Simulation summary

* In2AlGaS4 (P1), on the lattice of In2AlGaSe4: HSE calculated band gap 1.93 eV
* hexagonal AuIrO₂ (P6₃/mmc, no. 194), cell parameters taken from AuAlO₂: HSE calculated band gap 1.89 eV
* monoclinic tungsten diphosphide (WP₂) (C2/m, no. 12), -1.5% (100) biaxial strain: HSE calculated band gap 0.00 eV; vs measured: unstrained WP2 (Cmc21): band gap 0 eV (a metal, no gap)
* rhombohedral Hg₄SSeTe₂ (R3̄m, no. 166), at a pressure of 1.5 GPa: rev-vdW-DF2 calculated band gap 0.00 eV